3C-silicon carbide(110) surface, slab thickness 9.3 Å, H-passivated; DFT-LDA (remark: doubtful: it includes the strain energy of another functional's geometry); surface energy relative to the bulk and H2 molecules -0.189 J/m²
AlGaSe3 (R3c); DFT (PBE); volume 21.7 Å³ per atom
Ta7ZrC8 (P2/m); MACE-MPA-0 (machine-learned potential); formation energy -0.69 eV per atom
ordered Ta0.5Nb0.5N(11-20) surface (P-6m2), 7.4 Å thin film; DFT (PBEsol); mean distance to the nearest neighbour 2.092 Å; distance between the film's outermost nuclei 5.865 Å; shortest distance between two atoms 2.002 Å
CoMnCaP2 (I-4m2); PET-OMat-S (machine-learned potential); bulk modulus 74 GPa
CaSrPCl(110) surface (P4/mmm), 15.2 Å thin film; revPBE+D3(BJ); ionization potential 3.21 eV
monoclinic GaInO3 (C2/m); MACE-MPA-0 (machine-learned potential); formation energy -1.78 eV per atom
HfMoP (P-62m); PET-MAD-S 1.6 (machine-learned potential); formation energy -1.04 eV per atom
CuCaP(11-20) surface (P63/mmc), 8.0 Å thin film; r2SCAN meta-GGA; mean distance to the nearest neighbour 2.446 Å; distance between the film's outermost nuclei 5.984 Å; shortest distance between two atoms 2.211 Å
NbTa2HfC4 (P2/m), neutral v(Ta) center (site 2 of 2), supercell size: 32 atoms; r2SCAN meta-GGA; density of states within about 0.4 eV of the Fermi level 0.242 states/eV per atom
GeSi5 (P3m1), neutral v(Ge) center (site 2 of 2), Si-rich limit, 48-atom supercell; PET-OMat-S (machine-learned potential); formation energy 3.40 eV
Al2Ga2As3Sb (Pmm2); rSCAN (remark: doubtful: it includes the strain energy of another functional's geometry); energy of mixing from Al4As3Sb and Ga4As3Sb in the Pmm2 structure 2.789 meV/atom
silicon-XII, neutral Si(i) center, 32-atom cell, chemical potentials of the pure elements; modified Tersoff (force field) (remark: doubtful: it relaxed to a cell whose proportions differ from the given one's by over 8%); formation energy 1.90 eV
PbSnSb2 (R3m), (11-20) surface, 4.1 Å film; DFT-LDA (remark: doubtful); density of states within about 0.2 eV of the Fermi level 0.642 states/eV per atom
arsenopyrite iron arsenic sulfide(010) surface, 8.4 Å thin film; DFT (PBE) (remark: doubtful: it includes the strain energy of another functional's geometry); surface energy 1.16 J/m²
ordered InP0.5Sb0.5(11-20) surface (R3m), 4.4 Å thin film; revPBE+D3(BJ) (remark: doubtful: it includes the strain energy of another functional's geometry); surface energy 0.55 J/m²
PbSrCl4(11-20) surface (R-3m), 7.5 Å thin film; PBE0@PBE; electron affinity 2.13 eV
beta-AlGaO3(100) surface, 11.7 Å thin film; HSE06@PBE; calculated smallest direct gap 4.961 eV [expt.: AlGaO3 (alloy, R-3c): band gap 6.45 eV (film, XPS energy-loss onset)]
MnCd3S4 (I-42m), In(Cd) center (site 2 of 2), 1/12 substitution; DFT (PBE) (remark: doubtful: the moment doesn't fit the electron count, so bands are partly filled on this k-mesh); net spin moment of the cell 19.22 μB; largest spin moment on one atom 4.046 μB
InCuRuCr(110) surface (P4mm), 6.8 Å thin film; DFT (PBEsol) (remark: not the ground state; doubtful); density of states within about 0.2 eV of the Fermi level 1.048 states/eV per atom; spin polarisation near the Fermi level 47.64 %; largest spin moment on one atom 3.002 μB
magnesium stannide(10-10) surface (P-62m), 4.9 Å thin film; DFT-LDA (remark: doubtful: the k-mesh, or the interpolation on it, may be too coarse); density of states within about 0.2 eV of the Fermi level 0.319 states/eV per atom
beta-gallium selenide (P63/mmc); r²SCAN+D3(BJ); hole mass (harmonic mean over directions) 0.310 m_e [expt.: hole mass 0.8 m_e (hexagonal, in the basal plane)]
Cu2Cd3Sn3O8 (C2), neutral Cd-on-Sn antisite (site 1 of 2), 32-atom cell; DFT (PBEsol); calculated widest gap near the Fermi level 0.469 eV; calculated gap between filled and empty levels 0.469 eV
TaLi4KO5 (P-1); DFT-LDA; volume 10.2 Å³ per atom
NiAs-type lanthanum monoiodide(11-20) surface, 8.0 Å thin film; DFT (PBE); mean distance to the nearest neighbour 3.255 Å; distance between the film's outermost nuclei 6.474 Å; shortest distance between two atoms 3.186 Å
NiTeSe(11-20) surface (P3m1), 3.7 Å thin film; DFT-LDA; electron affinity 4.52 eV
SnGe3SSe3 (Pm), Br(Se) center (next to 2 Ge and 1 Sn), 1/12 substitution; MACE-MPA-0 (machine-learned potential) (remark: doubtful: it includes the strain energy of another functional's geometry); substitution energy -0.16 eV
TaC (F-43m), (110) surface, 6.7 Å film; DFT-LDA; electron affinity 4.43 eV
Ba4ICl7 (Pm); DFT (PBEsol) (remark: doubtful); hole mass (harmonic mean over directions) 1.517 m_e
TaAg3S2Te2 (Cmm2); PBE0; calculated band gap 2.83 eV
WMoSSe3 (Cm); r²SCAN+D3(BJ); calculated smallest direct gap 1.482 eV
ordered Si0.5Ge0.25Sn0.25 (P3m1); r2SCAN meta-GGA; lattice constant a 4.069 Å; lattice constant c 6.740 Å